Ba2CuN2 in I4/mmm by DFT-LDA → DOS within ~0.4 eV of EF 0.568 states/eV per atom
AgBiSb2Te4 in I4/mmm by HISS → V/N 30 A^3/atom
Hf2GaN in R3m, Ga(Hf)⁰ (site 1 of 2), 28 atoms per supercell by HSE03 → DOS within ~0.4 eV of EF 0.299 states/eV per atom
WMoRuIr in Pmmm, Ru(Mo)⁰, 32 atoms per supercell by r2SCAN meta-GGA → mean outward relaxation of the nearest neighbours around the defect -0.029 Å, displacement d_max of the most displaced host atom 0.053 Å
LiFeC2O6 in R-3, N substituting for O, 1 in 24 by r2SCAN meta-GGA (remark: not the ground state) → lattice constant a 4.634 Å, cell length c 14.97 Å, mean shortest interatomic distance from the doping site 1.315 Å, change in cell volume per atom 0.318 %
InGaN2 in Pc, neutral Ga vacancy (site 1 of 2), 32-atom cell by HISS → computed largest Eg near the Fermi energy 0.990 eV, computed gap between the highest occupied and lowest unoccupied levels 0.990 eV, cell spin magnetic moment 3 μ_B, largest atomic spin magnetic moment 0.706 μ_B; vs experimental value: In0.5Ga0.5N (alloy, wurtzite, P63mc): band gap = 1.75 eV (film, 295 K, optical absorption)
Al6C3N2 in R-3m by r2SCAN0 → computed gap between the highest occupied and lowest unoccupied levels 1.309 eV
Mg3Au2In2Ge2 in Cm by MS1 (remark: doubtful: it includes the strain energy of another functional's geometry) → mixing energy relative to Mg3Au2Ge4 and Mg3Au2In4 in the C2/m structure 12.08 meV/atom
coesite (SiO2), Bi(Si) (site 2 of 2), 1 in every 8 substituted by DFT (PBEsol) → cell spin magnetic moment 1 μ_B, largest atomic spin magnetic moment 0.199 μ_B
Ca2Y4Au4ZnAgIn6 in Imm2 by HSE06 hybrid DFT → formation energy -0.7 eV atom⁻¹
Mg3Rh3Ge in R-3m by HSE06 hybrid DFT → DOS within ~0.4 eV of EF 0.148 states/eV per atom
TiSnS2Se2 in Cm by mBEEF (remark: doubtful: the average over energy may be far from the value at the Fermi level itself, and can even change the other way) → DOS within ~0.4 eV of EF 0.155 states/eV per atom